DFT results

1. rock-salt InSb (Fm-3m): DFT-PBEsol atomic volume 27.4 Å^3/atom [experiment: InSb (F-43m): volume = 34.12 Å³/atom (diffraction)]
2. MoSiC2 (P3m1), at 8 GPa: PET-OMAD-S (machine-learned potential) atomic volume 11.0 Å^3/atom
3. trigonal Mo4Zr8CN3 (P-3m1), at 8 GPa: DFT (r2SCAN) atomic volume 15.4 Å^3/atom
4. rhombohedral Co3IrGeSi3 (R3), at 10 GPa: DFT-PBEsol atomic volume 11.2 Å^3/atom
5. Be7HgSe6Te2 (Amm2): DFT-PBEsol atomic volume 19.4 Å^3/atom
6. cubic Gd-Ru compound GdRu2 (Fd-3m): DFT-PBEsol (remark: not the ground state) atomic volume 17.4 Å^3/atom
7. rhombohedral Ni3Li2SbO8 (R-3m): DFT-PBEsol atomic volume 10.1 Å^3/atom
8. monoclinic LiCa4GaAs4 (lithium calcium gallium arsenide) (Cm): DFT-PBE atomic volume 24.5 Å^3/atom
9. chalcopyrite GaAgS2: PET-OMat-S (machine-learned potential) atomic volume 22.1 Å^3/atom [experiment: volume = 21.15 Å³/atom (diffraction)]
10. Zr2TiC (P63/mmc), +1.6% biaxial strain in the (0001) plane: DFT-PBEsol atomic volume 17.2 Å^3/atom
11. tetragonal Cd2ZnTe3 (cadmium zinc telluride) (I-4m2), -1% biaxial strain in the (001) plane: PW91 atomic volume 34.3 Å^3/atom
12. rhombohedral V3Mo2N5 (vanadium molybdenum nitride) (R-3m): PET-OMat-S (machine-learned potential) atomic volume 9.3 Å^3/atom
13. tetragonal PbVO3 (lead vanadium oxide) (P4mm), spins alternating (100) planes: DFT-PBEsol atomic volume 13.3 Å^3/atom [experiment: PbVO3 (P4mm): volume = 13.49 Å³/atom (293 K, diffraction)]
14. orthorhombic CuNaHBr2 (Pmmm), at 5 GPa: DFT (LDA) atomic volume 16.0 Å^3/atom
15. SnGe3Si2N8 (Pm): MACE-MPA-0 (machine-learned potential) atomic volume 12.6 Å^3/atom
16. 2H-AlP: DFT-PBE atomic volume 20.9 Å^3/atom
17. tetragonal Rh-Cu compound RhCu2 (I4/mmm): MACE-MPA-0 (machine-learned potential) atomic volume 12.9 Å^3/atom
18. hexagonal Ho-Mn-Cd compound HoMn9Cd2 (P63/mmc): DFT-PBE atomic volume 14.8 Å^3/atom
19. orthorhombic Ti4Si3Ge (Fmmm), +2.4% uniaxial strain along [001]: MACE-MPA-0 (machine-learned potential) atomic volume 15.1 Å^3/atom
20. SnGeTe2 (Fd-3m): DFT (LDA) atomic volume 27.9 Å^3/atom
21. Cu2TlInSe4 (I-4): PET-OMAD-S (machine-learned potential) atomic volume 24.6 Å^3/atom
22. monoclinic Sn4S5SeTe2 (Cm), +3% biaxial strain in the (010) plane: PET-OMAD-S (machine-learned potential) atomic volume 26.4 Å^3/atom
23. La2FeAlO6 (Fm-3m), at 2.5 GPa: r2SCAN+rVV10 atomic volume 11.2 Å^3/atom
24. orthorhombic Cd3PbS4 (cadmium lead sulfide) (Amm2): PET-OMat-S (machine-learned potential) atomic volume 28.5 Å^3/atom
25. TmAg2In (Fm-3m): MACE-MPA-0 (machine-learned potential) atomic volume 21.0 Å^3/atom [experiment: volume = 20.24 Å³/atom (diffraction)]
26. trigonal YScInN3 (yttrium scandium indium nitride) (P3m1): DFT-PBE atomic volume 13.1 Å^3/atom
27. tetragonal Mo3Ni2Si10 (molybdenum nickel silicide) (I4/mmm): PET-OMat-S (machine-learned potential) atomic volume 14.7 Å^3/atom
28. ScBa2NbO6 (P4/mmm), -0.8% biaxial strain in the (001) plane: DFT (r2SCAN) atomic volume 13.9 Å^3/atom
29. cubic Sr-Pb compound SrPb3 (Pm-3m): MACE-MPA-0 (machine-learned potential) atomic volume 32.1 Å^3/atom [experiment: SrPb3 (P4/mmm): volume = 30.84 Å³/atom (diffraction)]
30. hcp Pd (P63/mmc): DFT-PBEsol atomic volume 14.6 Å^3/atom [experiment: Pd (Fm-3m): volume = 14.71 Å³/atom (diffraction)]
31. trigonal Fe-Pd-Ni compound Fe2PdNi (P3m1): DFT-PBEsol atomic volume 12.1 Å^3/atom
32. tetragonal Dy2O2Te (I4/mmm), +0.75% biaxial strain in the (001) plane: DFT-PBE atomic volume 20.0 Å^3/atom [experiment: unstrained Dy2O2Te (I4/mmm): volume = 19.09 Å³/atom (diffraction)]